| Compound | Symmetry | System | Method | Remark | Result | lab value |
|---|---|---|---|---|---|---|
| WPtNi$_2$Ge$_2$ | P4mm, #99 | - | HISS | - | volume 13.3 Å³/atom | - |
| monoclinic ZrO2 | P21/c | -4.5% uniaxial strain along [001], other dimensions held | GGA-PBEsol | - | energy relative to the unstrained cell 16.21 meV/atom; uniaxial stress, positive in tension -9.350 GPa | - |
| Co$_8$BC$_3$ | C2/m, #12 | in the ferromagnetic phase | HSE | doubtful | net magnetic moment 0.63 μB/atom | - |
| CeCuHf2N4 | Cmcm | +1.6% biaxial strain in the (001) plane | GGA-PBEsol | - | lattice constant a 3.291 Å; lattice constant b 10.92 Å; lattice constant c 10.90 Å; density 10.45 g/cm³; mean distance to the nearest neighbour 2.086 Å; shortest distance from Hf to its first shell of neighbours 2.098 Å | - |
| Sr$_2$NiAu | P6$_3$/mmc, #194 | - | MACE-MPA-0 (machine-learned potential) | - | formation energy -0.37 eV/atom | - |
| Ba$_2$VInAl$_2$S$_8$ | P$\bar{4}$2m, #111 | - | GGA-PBEsol | doubtful: the gap is so narrow that the bands may be inverted | mean electron effective mass 1.13 m_e | - |
| tetrataenite (NiFe) | - | +3% uniaxial deformation along [100] | LDA | not the ground state | density of states within about 0.4 eV of the Fermi level 1.331 states/eV per atom; largest spin moment on one atom 2.309 μB | unstrained NiFe (alloy, Fm-3m): ordered moment = 2.6 μB (for Fe, neutron diffuse scattering) |
| NbPtIn | P$\bar{6}$2m, #189 | cell parameters taken from ZrPtIn | AM05 | - | density of states within about 0.2 eV of the Fermi level 1.300 states/eV per atom | - |